Simulation summary

| crystal | space group | experiment | functional | volume [Å³/atom] |
|---|---|---|---|---|
| rhombohedral Cr5S7Cl | R3m | - | DFT (PBE) | 17.8 |
| Mn2TiO4 | P4322 | volume 11.64 Å³/atom (diffraction) | r2SCAN+U | 11.7 |